DFT results

compound; space group; system; lab value; theory; remark; V/N [Å³ per atom]
cubic intermetallic AgCuPdSn; F-43m; -; -; WC; -; 16.1
trigonal Mg2AsI; P3m1; -1.5% isotropic strain within the (10-10) plane; -; PET-OMat-S (machine-learned potential); -; 26.7
In3Al3P2As4; Cm; -0.8% biaxial strain in the (010) plane; -; GGA-PBEsol; -; 24.3
cubic boron arsenide; F-43m; -; volume 13.63 Å³/atom (diffraction); DFT-LDA; -; 13.4
trigonal TiMoS2Se2; P3m1; -1% axial strain in the [1-100] direction; -; GFN1-xTB (tight binding); doubtful: it relaxed to a cell whose proportions differ from the given one's by over 8%; 18.5
tetragonal intermetallic MnFe2Ni3; P4/mmm; -0.5% isotropic strain within the (001) plane; -; MEAM (force field); -; 11.5
tetragonal barium cadmium bismuth fluoride BaCdBiF; P4/nmm; -; -; GGA-PBEsol; -; 25.8
Hf2NbCr2N5; R3m; -1% biaxial strain in the (0001) plane; -; MACE-MPA-0 (machine-learned potential); -; 10.3
LiAg2Cl6; P321; -; -; GGA-PBEsol; -; 21.3
monoclinic Ga7P4Sb3; Cm; ordered, space group Cm, 52% unlike pairs; -; PET-OMAD-S+D3(BJ) (machine-learned potential); -; 22.5
LiAu3; I4/mmm; +0.75% biaxial strain in the (001) plane; unstrained LiAu3 (Pm-3m): volume 15.68 Å³/atom (diffraction); PET-MAD-S 1.6 (machine-learned potential); -; 16.7
tetragonal magnesium zinc oxide MgZnO2; I-42d; +0.5% isotropic strain within the (100) plane; -; PBE+D3; -; 12.2
C2Si3; C2/m; -; -; GGA-PBE; -; 11.9
PbSn2O3; P4/nmm; +0.75% uniaxial strain along [001]; -; DFT-LDA; -; 17.6
orthorhombic copper zinc indium antimonide CuZnInSb2; Pmmm; pressurized to 1.5 GPa; -; PET-OMat-S (machine-learned potential); -; 23.0
CdPbSSe; R3m; +0.8% biaxial strain in the (0001) plane; -; GGA-PBE; -; 25.3
InAlPSb; P3m1; +2% biaxial strain in the (10-10) plane; -; PET-OMat-S (machine-learned potential); -; 28.6
CuAu-ordered Ga2AsP; -; -4.5% isotropic strain within the (001) plane; -; PET-OMat-S+D3(BJ) (machine-learned potential); -; 20.4
Ta2RuCo; P4/mmm; -; -; r²SCAN; "not the ground state; doubtful"; 15.1
rhombohedral indium gallium oxide InGaO3; R3c; -; InGaO3 (P63/mmc): volume 11.42 Å³/atom (diffraction); PET-OMAD-S (machine-learned potential); -; 11.1
germanium-I; -; pressurized to 3 GPa; Ge (Fd-3m) at ambient pressure: volume 22.63 Å³/atom (298 K, diffraction); GFN1-xTB (tight binding); -; 23.5
rhombohedral LN; R3c; +1% axial strain in the [11-20] direction; unstrained LiNbO3 (R3c): volume 10.55 Å³/atom (diffraction); PET-MAD-S 1.6+D3(BJ) (machine-learned potential); -; 10.4
orthorhombic ruthenium niobium oxide RuNbO4; Cmmm; +0.8% isotropic strain within the (100) plane; -; MACE-MPA-0 (machine-learned potential); -; 11.8
ZrCrN2; P-6m2; -; -; GGA-PBE; not the ground state; 12.9